## chalcopyrite CuInS2 (I-42d, No. 122), external pressure of 4.5 GPa
r²SCAN results
calculated min. direct gap: 0.563 eV
experimental value: CuInS2 (I-42d) at ambient pressure: band gap 1.5 eV (optical absorption and thermoreflectance)

## PbHg4S3Se2 (I4mm, No. 107)
PBEsol results
DOS within ~0.2 eV of E_F: 0.357 states/eV per atom

## Sc4NiAu2Ga (R-3m, No. 166)
SG4 results
calculated band-gap energy: 0.0 eV

## InGa2B2Bi5 (R3m, No. 160)
r²SCAN results
theoretical density: 7.648 g cm⁻³
average distance from each atom to its closest neighbor: 2.554 Å
cell parameter a: 4.280 Å
c-axis lattice parameter: 54.22 Å
mean radius of the first coordination shell around the bismuth site: 2.610 Å

## C10H6In2F4N4 (C2/m)
HSE06+D3 results
calculated min. direct gap: 4.465 eV

## CrCl6 (P-31m, No. 162), in the MoCl6 lattice
r²SCAN+D3(BJ) results
net magnetization: 0.0 μ_B/atom

## Mg2LuSbO6 (R3, No. 146)
PBEsol results
Debye temperature derived from elastic moduli: 534.6 K

## Sc3NiGa2Al3 (P-62m)
SevenNet-l3i5 (machine-learned potential) results
lowest zone-centre optic mode frequency (negative when imaginary): 120.2 cm-1

## Nb3VAu2 (C2/m, No. 12)
r²SCAN results
ΔH_f: -0.1 eV atom⁻¹

## MgRh4ZnGa2 (P4/mmm, No. 123), P4/mmm ordered phase, 33% dissimilar pairs
r²SCAN results
cell volume per atom: 14 A^3/atom

## YSc2AlN4 (Cm, No. 8)
PBEsol results
Debye temperature derived from elastic moduli: 741.8 K

## Na4LiI5 (R-3m, No. 166), -1% equibiaxial strain in (11-20)
HSE06 results
relative change in the (11-20) interplanar spacing: 0.897 %